First-principles data

Ni2Mn2N (Cmmm), P = 12 GPa / WC / magnetic moment 1.19 μ_B/atom
IrRh2Co3 (Cm), +6.75% shear strain between [010] and [001] / DFT (PBEsol) / average distance from each atom to its closest neighbor 2.484 Å / minimum first-shell distance around Ir 2.489 Å / largest Ir–ligand distance in the first coordination shell 2.692 Å
21R-SiC (R3m), +2% biaxial strain in the (0001) plane, other dimensions held / DFT (PBEsol) / calculated band gap Eg 1.64 eV [observed: unstrained SiC (21R, R3m): band gap = 2.86 eV (4.2 K, indirect, exciton gap (exciton binding energy not added))]
MnCdTe2 (Cm), +3.6% axial strain in the [010] direction / r²SCAN0 / calculated band gap Eg 3.11 eV [observed: unstrained MnCdTe2 (alloy, F-43m): band gap = 2.2 eV (293 K, optical absorption edge)]
Mo3ZrC2N2 (P-3m1), (11-20) biaxial strain, ε∥ = +3%, ε⊥ = 0 / PET-OMAD-S (machine-learned potential) / strain energy Es 41.42 meV/atom / average in-plane stress (σxx + σyy)/2 (tensile > 0) 19.19 GPa
W2BSi (P-6m2) / DFT (PBEsol) / lowest zone-center optical phonon frequency (negative if imaginary) 149.3 cm^-1
Ti2La2O7 pyrochlore, biaxially strained by +1% in the (001) plane / MACE-MPA-0 (machine-learned potential) / volume 13.2 Å3/atom [observed: unstrained Ti2La2O7 (P21): volume = 12.65 Å³/atom (diffraction)]
Mo2SSe3 (P3m1), biaxially strained by +1.5% in the (0001) plane / PBE+D3(BJ) (remark: doubtful) / average high-frequency dielectric constant 14.28 / direction-averaged n(0) 3.779
ZrHfSe4, 2D form / DFT (PBEsol) / electron affinity χ 5.16 eV
NbZrSr2O6 (P4/mmm), P4mm before relaxation / AM05 / average DOS within approximately ±0.2 eV of the Fermi level 0.209 states/eV per atom / relative total energy (P4/mmm phase taken as zero) -0.06 meV/atom
ZnSiN2 (P-6m2) / PET-MAD-S 1.6 (machine-learned potential) (remark: without LO-TO splitting) / highest Γ-point phonon frequency 735 cm^-1
SiGe (Pmm2) / DFT (PBE) / cell length a 3.961 Å / lattice parameter b 3.964 Å / unit-cell parameter c 11.17 Å / crystal density 3.813 g/cc / average distance from each atom to its closest neighbor 2.413 Å
Hf2NbSr3O9 (P4/mmm) / LAK (remark: doubtful: it includes the strain energy of another functional's geometry) / formation energy -3.53 eV/atom
Zr3HfO8 (Pm), (001) biaxial strain, ε∥ = +2.4%, ε⊥ = 0 / HSE06@PBE / calculated band gap Eg 6.17 eV
CdHg3SeTe3 (Pmm2) / PBE+D3(BJ) / calculated band gap Eg 0.00 eV
HfNI, 2D form, +2% in-plane biaxial strain / optB88-vdW / strain energy Es 10.75 meV/atom / avg. in-plane σ2D (tension > 0) 4.257 N/m